Calculations on zinc-blende ZnSe (space group F-43m) with HSE06 yield a theoretical energy gap of 2.42 eV. Experimentally, it has a band gap of 2.7 eV (bulk).
Calculations on IrSbTe (space group P213) with DD-r²SCANH with spin-orbit coupling yield a theoretical energy gap of 1.13 eV.
With HSE06, we obtain for RbLiZnSe2 (space group P3m1) a theoretical energy gap of 2.12 eV.
With HSE06, we obtain for Br3NbS (space group C2, monoclinic) a theoretical energy gap of 2.63 eV.
With r2SCAN, we obtain for RuTh (space group Pm-3m, cubic) a theoretical energy gap of 0.00 eV.
With HSE06, we obtain for rock-salt CdS (space group Fm-3m) a theoretical energy gap of 1.23 eV. Measurements on CdS (wurtzite, P63mc) find a band gap of 2.42 eV (at Γ).
Calculations on ordered BaSe1.5S0.5 (space group Fmm2, orthorhombic) with G0W0 with spin-orbit coupling yield a theoretical energy gap of 2.43 eV.
Calculations on PbSnSr4 (space group P2_1/m, monoclinic) (start: r²SCAN) with GW (G0W0@r²SCAN) yield a theoretical energy gap of 0.71 eV.
With HSE06, we obtain for Br3I2Ta (space group Pmmn, orthorhombic) a theoretical energy gap of 2.72 eV.
With r²SCAN+rVV10, we obtain for Ag2CuRbTe2 (space group C2/m, monoclinic) a theoretical energy gap of 0.68 eV.
Calculations on SnTe (space group R3m) with HSE06 yield a theoretical energy gap of 0.32 eV. Experiment gives SnTe (Fm-3m) a band gap of 0.2 eV.
Calculations on Rb2ScInO4 (space group Pmma) with HSE06 yield a theoretical energy gap of 4.34 eV.
With G0W0 with spin-orbit coupling, we obtain for Br7CsGaSb (space group Cmc2_1, orthorhombic) a theoretical energy gap of 4.65 eV.
With DD-r²SCANH with spin-orbit coupling, we obtain for ordered KBr0.5Cl2.5 (space group C2/m, monoclinic) a theoretical energy gap of 4.69 eV.
Calculations on antifluorite Rb2Se with HSE06 yield a theoretical energy gap of 2.67 eV.
Calculations on IrKS2 (space group R-3m, rhombohedral) with HSE06 yield a theoretical energy gap of 2.33 eV.
Calculations on AlB2-type YB2 (space group P6/mmm) with PBEsol yield a theoretical energy gap of 0.00 eV. As measured, it has a band gap of 0 eV (metallic, no gap).
Calculations on InO4V (space group Cmcm, orthorhombic) with HSE06 yield a theoretical energy gap of 4.70 eV.
Calculations on AgORb (space group I4/mmm, tetragonal) with HSE06 yield a theoretical energy gap of 2.85 eV.
With G0W0 with spin-orbit coupling, we obtain for Li2NbS3 (space group P-1, triclinic) a theoretical energy gap of 0.99 eV.
Calculations on Ca2N3Nb (space group P-1, triclinic) with evGW0 yield a theoretical energy gap of 2.11 eV.
With vdW-DF3-opt2, we obtain for TlIrO4 (space group P2/m) a theoretical energy gap of 0.00 eV.
With r2SCAN, we obtain for NaLi3Au2In2 (space group P-4m2) a theoretical energy gap of 0.00 eV.
Calculations on LaOS (space group Cmce, orthorhombic) with HSE06 yield a theoretical energy gap of 2.50 eV. As measured, LaOS (Cmce) has an optical gap of 2.56 eV (the onset of absorption within the sulphur pairs, at an unstated temperature, by diffuse reflectance, on a powder).
Calculations on Os3Pa (space group Pm-3m, cubic) with PBEsol yield a theoretical energy gap of 0.00 eV.
Calculations on Ta3W2Rh3Si4 (space group Pm) with r2SCAN yield a theoretical energy gap of 0.00 eV.
With HSE06, we obtain for AlO2Tl (space group R32, rhombohedral) a theoretical energy gap of 3.47 eV.
With r2SCAN, we obtain for BLiO2 (space group Pna2_1, orthorhombic) a theoretical energy gap of 8.82 eV. As measured, BLiO2 (P21/c) has an optical gap of 7.56 eV (vacuum-UV transmission cutoff).
Calculations on HfHgS3 (space group C2/m, monoclinic) with HSE06 yield a theoretical energy gap of 1.83 eV.
Calculations on MnNbO4 (space group I4_1md, tetragonal) with HSE06 yield a theoretical energy gap of 2.57 eV.
Calculations on ClNbO2 (space group P2_1/m, monoclinic) with r²SCAN+D4 yield a theoretical energy gap of 3.01 eV.
With HSE06 with spin-orbit coupling, we obtain for F6InNaTl2 (space group Fm-3m, cubic) a theoretical energy gap of 5.42 eV.